formula & symmetry & theory & result & measured \\
\hline
LaRhS3 & Pnma & DD-RSH-CAM with spin-orbit coupling & theoretical bandgap 1.12 eV & - \\
ErTl & Cmcm & r²SCAN & volume per atom 27.4 A^3/atom & ErTl (Pm-3m): volume = 25.41 Å³/atom (diffraction) \\